BaRh2GeAs (I4mm, no. 107), -1.5% biaxial strain in the (001) plane / HISS+SOC / average volume per atom 20.9 Å3/atom
TiNi5 (Cmmm, no. 65) / SevenNet-l3i5 (machine-learned potential) / heat of formation -0.34 eV per atom
SrZn2TeO6 (R-3, no. 148) / DFT-r2SCAN (remark: doubtful) / hole effective mass (harmonic mean over directions) 2.289 m_e
TaFe2Rh (I4/mmm, no. 139) / DFT-r2SCAN / bulk modulus K 206 GPa
In4NP2Bi (Pmm2, no. 25) / r2SCAN+rVV10 (remark: doubtful: it includes the strain energy of another functional's geometry) / heat of formation -0.04 eV per atom
BaPdCuGa (R3m, no. 160), +3% biaxial strain in the (0001) plane / AM05 / calculated band gap 0.00 eV
SrLa2Te2F4 (I4/mmm) / evGW0@PBEsol / calculated band gap 2.11 eV
RbNaZn2Sb2 (P-3m1, no. 164) / r2SCANh / average volume per atom 29.3 Å3/atom
AlPd3 (Pm-3m, no. 221) / DFT-HSE06 / calculated band gap 0.00 eV
TlF (P4/nmm, no. 129), at 1.5 GPa / r2SCAN+rVV10 (remark: without LO-TO splitting) / highest optical phonon frequency at Γ 241 cm⁻¹
CdZnSi2SbP3 (P1) / DFT-r2SCAN / average electron effective mass 0.30 m_e
Zr4BN3 (Pm-3m) / r2SCAN+SOC / calculated band gap 0.00 eV
Ba2SrS3 (Immm, no. 71) / SOGGA11 / lowest ω_opt(Γ) (< 0 if imaginary) 62.33 cm⁻¹
BGaAlP3 (P3m1, no. 156) / SCAN+rVV10 / average electron effective mass 0.35 m_e
MnFe2 (Cmcm, no. 63) / PET-OMat-S (machine-learned potential) / lowest ω_opt(Γ) (< 0 if imaginary) 152.9 cm⁻¹
InGaP2 (Cmmm), at 1.5 GPa / DFT-r2SCAN / a 9.516 Å / b-axis lattice constant 9.989 Å / c 3.986 Å / ρ 4.321 g/cm³ / mean NN distance 2.397 Å / minimum first-shell coordination distance d_min of In 2.493 Å
Ba2MnZn2As2O2 (I4/mmm) / DFT-r2SCAN / a 4.222 Å / ρ 6.138 g/cm³ / mean NN distance 2.458 Å [expt.: a = 4.243, c = 19.509 Å (295 K, powder neutron diffraction)]
MnRu (P4/mmm, no. 123) / PBEsol+DMFT / largest screened d-shell local moment in the paramagnetic phase 1.388 Bohr magnetons / largest instantaneous d-shell magnetic moment 2.471 Bohr magnetons / quasi-particle mass in units of the bare band mass 2.533
CaPtZnAl2 (I4mm, no. 107) / DFT-HSE06 / lowest ω_opt(Γ) (< 0 if imaginary) 96.08 cm⁻¹
LaPd2B2C (I4/mmm, no. 139) / DFT-r2SCAN / heat of formation -0.60 eV per atom
SrCa2PbTeSe3 (Pm, no. 6) / DFT-PBEsol (remark: doubtful) / average electron effective mass 0.40 m_e
VAl (Cmmm, no. 65) / r2SCAN-L / density of states within about 0.2 eV of the Fermi energy 0.627 states/eV per atom / avg. Fermi velocity vF 3.758 10⁵ m/s
ScAgSe2 (R3m, no. 160), -1.5% uniaxial strain along [0001] / DFT-HSE06 / calculated smallest direct gap 2.615 eV
Sc3Zn2Ga (P-3m1) / BLYP (remark: doubtful: it includes the strain energy of another functional's geometry) / heat of formation -0.48 eV per atom